Computed values

compound  symmetry  case  functional  remark  result
WGa15Ge4Sb8Te4  Cm  -  r²SCAN+rVV10  -  incompressibility 54 GPa
Ga3Sc4Si  Pmm2, no. 25  ion: Ga, by: vacancy, directions: 1  a learned potential (on structures that it relaxed and DFT didn't)  -  ML-potential V_Ga hopping barrier E_mig for the easiest percolating pathway 0.30 eV
In2CuAsS2  I-4m2, no. 119  -  HSE06  -  theoretical E_g^dir 0.70 eV; theoretical band gap in the presence of spin-orbit coupling 0.69 eV; mass density 5.04 g/cc; decomposition energy ΔE_d (compound minus competing phases) 34 meV atom⁻¹
double perovskite MgSr2TeO6  I4/m, no. 87  -  HSE06  -  theoretical E_g^dir 4.70 eV; theoretical band gap in the presence of spin-orbit coupling 4.70 eV
Fe4GaAl3  I4/mmm  -  r²SCAN  -  E_surf for the lowest-energy termination of the most easily formed face 1.10 J/m^2; work function Φ for the most stable facet and termination 4.15 eV
InZn3AgS5  P21, no. 4  -  r²SCAN  -  magnetization M 0.00 Bohr magnetons per atom
Ni4SrO8  R-3m, no. 166  -  r²SCANh  -  theoretical E_g^dir 1.20 eV; theoretical band gap in the presence of spin-orbit coupling 1.18 eV; mass density 4.56 g/cc; decomposition energy ΔE_d (compound minus competing phases) 37 meV atom⁻¹
Sn2InNa  P212121, no. 19  -  HSE06  -  theoretical E_g^dir 0.81 eV; theoretical band gap in the presence of spin-orbit coupling 0.45 eV
Ti20Pt3Ba24SiO72  P3m1, no. 156  -  HSE06  -  theoretical band gap in the presence of spin-orbit coupling 3.37 eV
ZnNd2BaO5  I4/mcm, no. 140  -  DD-r²SCANH  4f levels left out  theoretical VBM–CBM gap 5.39 eV
Al10MgO16  R3m, no. 160  -  HSE06  -  theoretical VBM–CBM gap 6.59 eV
SnIr4Mg3  Im-3m, no. 229  elements: metals  r²SCAN  -  formation energy of the most stable exchange antisite pair 0.28 eV
Fe17Gd2C3  R-3m, no. 166  -  r²SCAN  -  average volume per atom 12.6 A^3/atom
ErRhIn  P-62m  -  LDA  -  modulus of elasticity in shear 37 GPa; elastic modulus (E) 102 GPa
Mg3Tl4F10 (001) surface  I4/mmm, no. 139  -  r²SCAN  -  ionization potential 5.88 eV
SrFe2P4O14 (01-1) surface  P-1, no. 2  -  r²SCAN+U+rVV10  -  γ_surf 0.97 J/m^2
CoCd12Hg11O24  C2/m, no. 12  -  HSE06  -  theoretical VBM–CBM gap 1.98 eV
WSr3O6  P21/c, no. 14  -  HSE06  -  average volume per atom 14.7 A^3/atom
MgS2O7  P-1, no. 2  -  a hybrid's calculation of manganese's light (HSE06 ΔSCF on r²SCAN+U's structure, scaled to measurement)  -  Mn²⁺ emission energy 2.028 eV
zircon-type ZrSiO4  -  neutral O-site vacancy (VO)  r²SCAN with the RPA's correction  -  RPA-corrected oxygen vacancy formation energy 6.16 eV
V3In12NiO28  Imm2, no. 44  -  r²SCAN  -  E_f -1.86 eV per atom
Sn2Ba3 (103) surface  P43212, no. 96  -  r²SCAN  -  γ_surf 0.53 J/m^2
CuHfGeAs (112) surface  P4/nmm, no. 129  -  RPBE  -  hydrogen adsorption energy calculated with the RPBE functional -0.49 eV; chlorine adsorption energy calculated with the RPBE functional -1.74 eV; DFT-RPBE ΔΔE_ads(H − Cl) 1.25 eV
Y3AsO6  R-3, no. 148  -  r²SCAN  -  E_f -3.07 eV per atom
Ta5HfC5  C2/m, no. 12  dilute-limit Cu incorporation  r²SCAN  -  dilute heat of solution of Cu 2.27 eV; E_sol(Cu) at the solubility limit 2.27 eV; misfit volume of Cu -0.2 Å³; enthalpy of solution at saturation relative to that from the pure element 0.00 eV
GaHf2C  P63/mmc, no. 194  neutral Ga-site vacancy (VGa), in the gallium-rich limit  r²SCAN  -  ΔE_f 2.89 eV
Mo2ZrO8  P213, no. 198  -  HSE06  -  theoretical VBM–CBM gap 4.83 eV
ScTi2Co3  P4/mmm  -  r²SCAN+rVV10  -  magnetization M 0.34 Bohr magnetons per atom
HfBeBi  Cmcm  -  r²SCAN+rVV10  -  E_f -0.29 eV per atom
ordered ZnTe0.5Se0.5  R3m, no. 160  Li substitutional on Zn (LiZn)  the study of a defect (r²SCAN+rVV10, against HSE06's band edges)  -  defect formation energy at mid-gap under the most favorable growth conditions -0.17 eV
Cu2Ge3O8  C2/m, no. 12  -  r²SCAN+U  -  highest magnetic moment on any atom 0.73 μ_B; magnetization 0.00 T; energy gain of the FM state over the most stable alternative spin configuration -3 meV per magnetic atom
Sc2Rh5Sb  Pbam  -  r²SCAN  -  average energy of a set of vacancies 1.93 eV